DFT results

K2RbFrOCl2 (I4mm) | r²SCAN | computed VBM–CBM gap 1.32 eV
ScPS2 (C2/c) | HISS | computed VBM–CBM gap 0.00 eV
Sr2SeTe (R-3m) | r2SCAN+rVV10 | computed VBM–CBM gap 2.12 eV
rock salt barium oxide | DSH | computed VBM–CBM gap 4.61 eV; vs experiment: band gap 3.95 eV
Cd3ZnSe4 (R3m) | DD-RSH-CAM | computed VBM–CBM gap 2.09 eV
AlGa3InN5 (Imm2) | r²SCAN | computed VBM–CBM gap 1.64 eV
SnAg (Pmma), in the unit cell of AgAl | HSE | computed VBM–CBM gap 0.00 eV
GaInZn4O7 (P63/mmc), uniaxially strained by +3% along [1-100] | HSE | computed VBM–CBM gap 2.72 eV; vs experiment: GaInZn4O7 (amorphous): optical gap 2.85 eV (298 K, nominal target composition, film Zn content differs, Tauc plot)
hexagonal La2O3 (P-3m1) | HSE | computed VBM–CBM gap 5.28 eV; vs experiment: band gap 6.0 eV (indirect, approximate)
GaHfCo2 (P4/mmm), ε_biax = +3% in the (001) plane | BLYP | computed VBM–CBM gap 0.00 eV
InPdHf (Cmcm) | HISS | computed VBM–CBM gap 0.00 eV
Al5PAs4 (I-4m2) | PBEsol+D3(BJ) | computed VBM–CBM gap 1.27 eV